wurtzite-stannite copper cadmium germanium sulfide (Pmn21, No. 31), (010) biaxial strain, ε∥ = +1%, ε⊥ = 0; CAM-B3LYP; computed smallest direct gap 4.487 eV; vs observed: unstrained Cu2CdGeS4 (orthorhombic wurtzite-like, Pmn21): band gap 2.05 eV (quoted from earlier experiment)
ScAsTe (P4/nmm, No. 129); DFT-PBEsol; bulk modulus 80 GPa
Al2MgCo4Mn (Pmmm, No. 47); DFT-PBEsol; density of states within about 0.2 eV of the Fermi level 0.596 states/eV per atom; spin polarisation near the Fermi level 47.42 %; shear modulus (Hill average) 105.8 GPa; Young's modulus (Hill average) 263.7 GPa; largest spin moment on one atom 2.543 μB; Poisson's ratio (Hill average) 0.245
AuNiP (P4/nmm); DFT (LDA); density of states within about 0.2 eV of the Fermi level 0.649 states/eV per atom
NbCu3Se3Te (R3m, No. 160); PET-OMat-S+D3(BJ) (machine-learned potential); formation energy -0.36 eV/atom
C20H14F4O4 (P-1), at 2 GPa; HSE06+D3(BJ); computed band gap 3.45 eV
Zn2MgSe3 (P-3m1, No. 164); WC; density of states within about 0.4 eV of the Fermi level 0.282 states/eV per atom
Sn2CuAg2 (I4/mmm, No. 139); DFT-HSE06; formation energy 0.10 eV/atom